DFT results

Compound	Symmetry	Method	Remark	Result	experiment
Li₂NiF₆	P4₂/mnm, no. 136	r2SCAN+U	-	enthalpy of formation -2.35 eV atom⁻¹	-
OsMoBr₆	Pmm2, no. 25	r2SCAN+U+rVV10	-	volume 28.1 A^3/atom	-
LaNF	C2/m, no. 12	r2SCAN+rVV10	-	rigidity modulus 58.3 GPa; E-modulus 150 GPa	-
Ti3AsH	Cmcm	DFT-r2SCAN	-	volume 13.2 A^3/atom	-
KNiFeF6	Pmmm	r2SCAN+U	-	ρ_calc 3.61 g/cm^3; E_compound − E_competing phases 30 meV/atom	-
NaB₂F₇	C2, no. 5	DD-r2SCANH	-	excess of the smallest direct bandgap over the fundamental bandgap at the DD-r2SCANH level 0.01 eV	-
Sm5CuBi3	P63/mcm	the Hubbard-I limit (on PBEsol, with multiplets scaled to measurement)	-	f-ion valence in the Hubbard-I approximation 3; Hubbard-I charge-transfer energy Δ_CT (filled bands → f shell) 0.6 eV	-
TmPd2Sb	Fm-3m	DFT-r2SCAN	-	enthalpy of formation -0.91 eV atom⁻¹	-
BaSr₃Co₄O₁₂	Pmm2, no. 25	r2SCAN+U	-	highest magnetic moment on any atom 0.96 μ_B; magnetic polarization J 0.00 T; energy change from FM to the most stable non-FM ordering -1 meV per magnetic atom	-
SrBi₂O₆	P-31m, no. 162	an optimally tuned hybrid with spin-orbit coupling	-	theoretical electronic band gap 3.47 eV	band gap 1.93 eV (PbSb2O6 type)
V₇O₁₅	P-1, no. 2	r2SCAN+U	the magnetic order is undecided	highest magnetic moment on any atom 1.41 μ_B; magnetic polarization J 0.11 T; energy change from FM to the most stable non-FM ordering -3 meV per magnetic atom	-
Ce₂ZrO₆	P2₁/m, no. 11	DFT-r2SCAN	-	net spin moment 0.00 μB per atom	-
RbMo₃S₃	P6₃/m, no. 176	DFT-r2SCAN	-	net spin moment 0.00 μB per atom	-
sodium manganese trifluoride	P1, no. 1	DFT-HSE06	-	highest magnetic moment on any atom 4.26 μ_B; magnetic polarization J 0.58 T; energy change from FM to the most stable non-FM ordering -8 meV per magnetic atom	-
AgNiCl₄	P2/m, no. 10	r2SCAN+U	-	highest magnetic moment on any atom 1.68 μ_B; magnetic polarization J 0.00 T; energy change from FM to the most stable non-FM ordering -2 meV per magnetic atom	-
Ca2PdPb	Fm-3m	DFT-PBE	-	enthalpy of formation -0.54 eV atom⁻¹	-
Mg₃Ag₄Sn	Im-3m, no. 229	DFT-PBE	-	enthalpy of formation -0.17 eV atom⁻¹	-
BaAlF5	P212121	the Bethe-Salpeter equation (on r2SCAN's bands)	-	E_b^BSE (lowest singlet exciton) 1.215 eV; splitting between the lowest singlet and the lowest bright exciton 27 meV; E(first non-dark singlet) − E(S_1) 27 meV; total oscillator strength of the lowest bright exciton 0.72 per nm³; oscillator strength of the first bright exciton along its strongest polarization direction 2.2 per nm³; ΔE_ST 160.8 meV	-
tetragonal thallium monoselenide	-	r2SCAN+rVV10	-	Tl s-orbital contribution to the top of the valence band 28 %	-
Na2LiPO4	Cmc21	DFT-r2SCAN	-	ρ_calc 2.56 g/cm^3; E_compound − E_competing phases 70 meV/atom; cohesive energy E_c 4.69 eV atom⁻¹	-
Li₂BaMg₂Ge₂	R-3m, no. 166	DFT-r2SCAN	-	ρ_calc 3.59 g/cm^3; E_compound − E_competing phases -15 meV/atom; cohesive energy E_c 2.85 eV atom⁻¹; Fermi-level density of states 0.05 per eV per atom	-
diphosphorus triselenide	Cm, no. 8	vdW-DF3-opt2	-	net spin moment 0.00 μB per atom	-
Li₆MgHfO₆	R3, no. 146	an optimally tuned hybrid with spin-orbit coupling	-	theoretical electronic band gap 8.26 eV	-
AgCrF5	C2/c	r2SCAN+U	-	ρ_calc 4.32 g/cm^3; E_compound − E_competing phases 23 meV/atom	-